When TiRu (Pm-3m) is measured, the volume is 14.47 Å³/atom (diffraction). According to TPSS, B2 TiRu has a volume of 14.3 Å³/atom.

According to hybrid DFT (HSE06), Ga1 N2 Y1 (R-3m) has a volume of 11.8 Å³/atom.

According to SCAN, Hf3 Sn1 (Pm-3m) has a volume of 21.0 Å³/atom.

At the DFT (r2SCAN) level, Ni2 Si6 Ti1 (Immm) (+1% biaxial strain in the (010) plane) shows a volume of 14.2 Å³/atom.

Experimentally, BiSI (Pnma) has a volume of 29.62 Å³/atom (diffraction). According to r²SCAN+D4, demicheleite-(I) (BiSI) has a volume of 31.4 Å³/atom.

Measurements on C10H22 (P-1) find a volume of 7.93 Å³/atom (150 K, diffraction). At the rVV10 level, C10H22 (P-1) (remark: doubtful) shows a volume of 7.3 Å³/atom.

According to rev-vdW-DF2, 3R-Lu2CCl2 (+2% uniaxial strain along [1-100]) has a volume of 20.3 Å³/atom.

According to DFT (PBEsol), Cd1 Ga2 Mg1 Ni4 (Cmmm) (remark: doubtful: it relaxed to a cell whose proportions differ from the given one's by over 8%) has a volume of 12.8 Å³/atom.

At the DFT (PBEsol) level, Cs1 Mn1 O4 Rb2 (I-42m) (at 0.5 GPa) shows a volume of 20.7 Å³/atom.

Measurements on C16H22O8 (P-1) find a volume of 9.77 Å³/atom (293 K, diffraction). At the r²SCAN+D3(BJ) level, C16H22O8 (P-1) shows a volume of 9.0 Å³/atom.

According to SevenNet-0 (machine-learned potential), Pt2FeCo (Imm2) has a volume of 13.6 Å³/atom.

At the rVV10 level, He (Fm-3m) (at 4 GPa) (remark: doubtful: two programs disagree under rVV10) shows a volume of 8.5 Å³/atom.

According to HSE06+D3(BJ), Cr1 Ir1 Te1 (Cmcm) (at 6 GPa) has a volume of 17.3 Å³/atom.

At the MACE-MPA-0 (machine-learned potential) level, Co1 O2 Pt1 (R-3m) (-2% uniaxial strain along [1-100]) shows a volume of 10.8 Å³/atom.

At the DFT (PBEsol) level, Mg1 Se8 W5 (F-43m) shows a volume of 21.2 Å³/atom.

As measured, O3 Sr1 Ti1 (Pm-3m) has a volume of 11.85 Å³/atom (diffraction). At the PET-OMAD-S (machine-learned potential) level, O3 Sr1 Ti1 (I4/m) shows a volume of 14.0 Å³/atom.

At the hybrid DFT (HSE06) level, Ni2 O6 Sc1 Ta1 (R3) shows a volume of 10.8 Å³/atom.

At the DFT (PBEsol) level, B20 RuGe (P213) (-0.75% uniaxial strain along [001]) shows a volume of 14.1 Å³/atom.

At the MACE-MPA-0 (machine-learned potential) level, Cd2 Mg1 O5 Zn2 (F222) shows a volume of 14.1 Å³/atom.

According to PET-OMat-S (machine-learned potential), Fe1 Mn1 Ti2 (P4/mmm) (P4/mmm order with 33% unlike pairs) has a volume of 13.1 Å³/atom.

According to DFT (r2SCAN), Al1 Ta5 (C2/m) has a volume of 17.8 Å³/atom.

In experiments on unstrained Sn (I41/amd), the volume is 27.05 Å³/atom (diffraction). At the r²SCAN+D3(BJ) level, Sn (Cmcm) (-1.5% biaxial strain in the (001) plane) shows a volume of 36.8 Å³/atom.

According to DFT (PBEsol), Al7 Ir5 (P3m1) has a volume of 14.5 Å³/atom.

According to SevenNet-l3i5 (machine-learned potential), ZrHf4Co (P4/mmm) (+2.4% uniaxial strain along [001]) has a volume of 20.2 Å³/atom.

At the DFT (r2SCAN) level, Cu1 Ti1 Zr1 (P4/nmm) shows a volume of 17.2 Å³/atom.

According to MACE-MPA-0 (machine-learned potential), Fe2 Ge1 P1 Y1 (I4mm) (-1.2% uniaxial strain along [110]) has a volume of 14.7 Å³/atom.

At the DFT (PBEsol) level, Al1 Ga2 Ni6 (C2/m) shows a volume of 11.4 Å³/atom.

According to PET-OMat-S (machine-learned potential), Si3 Ti2 Zr3 (Cmcm) (-0.5% biaxial strain in the (100) plane) has a volume of 17.9 Å³/atom.

In experiments on ZrN (Fm-3m), the volume is 11.99 Å³/atom (diffraction). According to CHGNet 0.3.0 (machine-learned potential), rock-salt ZrN (Fm-3m) has a volume of 12.3 Å³/atom.

In the lab, LaAlO3 (Pm-3m) shows a volume of 11.11 Å³/atom (diffraction). According to SevenNet-0 (machine-learned potential), cubic LaAlO3 (Pm-3m) has a volume of 11.1 Å³/atom.

At the DFT (PBEsol) level, F1 Fe1 O1 (P41212) (remark: not the ground state; doubtful) shows a volume of 10.1 Å³/atom.

According to DFT (PBEsol), AgI3 (R-3m) (at 6 GPa) has a volume of 30.8 Å³/atom.